DFT results

According to DFT (PBEsol), Ba4SbTe2I in P2 (remark: doubtful: it relaxed to a cell whose proportions differ from the given one's by over 8%) has a cell volume per atom of 42 Å³/atom.

According to r2SCAN meta-GGA, Ba2SnO2Te2 in P21/m has a cell volume per atom of 34 Å³/atom.

In experiments on YAl3B4O12 (R32) at ambient pressure, the volume is 9.02 Å³/atom (diffraction). According to HSE06 hybrid DFT, YAB (YAl3B4O12) in R32 (at 8 GPa) has a cell volume per atom of 9 Å³/atom.

According to r2SCAN meta-GGA, monoclinic PtNiGe2 in Pm (-2.4% biaxial strain in the (100) plane) has a cell volume per atom of 15 Å³/atom.

At the DFT (PBEsol) level, Ba2MgS2Br2 in I4/mmm (+2.4% biaxial strain in the (001) plane) shows a cell volume per atom of 29 Å³/atom.

According to HSE06 hybrid DFT, rhombohedral CoMn2TiO6 in R3 has a cell volume per atom of 10 Å³/atom.

At the r2SCAN meta-GGA level, CuGaF4 in P-43m (at 4 GPa) (remark: doubtful) shows a cell volume per atom of 14 Å³/atom.

According to PET-OMAD-S (machine-learned potential), monoclinic In8AsP3Sb4 in C2 has a cell volume per atom of 30 Å³/atom.

At the DFT (PBEsol) level, hexagonal Ag5Al4 in P63/mcm shows a cell volume per atom of 16 Å³/atom.

According to r²SCAN+SOC, orthorhombic SrSnS3 in Cmcm has a cell volume per atom of 23 Å³/atom.

According to DFT (PBEsol), Mo2Al3 in I4/mmm (-1.2% biaxial strain in the (001) plane) has a cell volume per atom of 15 Å³/atom.

According to DFT (PBEsol), Al2NiCu2 in I4/mmm has a cell volume per atom of 12 Å³/atom.

At the r²SCAN+D3(BJ)-ATM level, triclinic C5H3BrN2Te2 in P1 (at 4 GPa) shows a cell volume per atom of 14 Å³/atom.

At the DFT (PBEsol) level, Ca4Zr3O10 in I4/mmm (at 2 GPa) shows a cell volume per atom of 14 Å³/atom.

In the lab, CoSe2 (Pa-3) at ambient pressure shows a volume of 16.76 Å³/atom (diffraction). According to rev-vdW-DF2, monoclinic CoSe2 in C2/m (at 9 GPa) has a cell volume per atom of 16 Å³/atom.

According to rev-vdW-DF2, monoclinic Ti2AsPSe8 in C2/m (-3.6% biaxial strain in the (001) plane) has a cell volume per atom of 21 Å³/atom.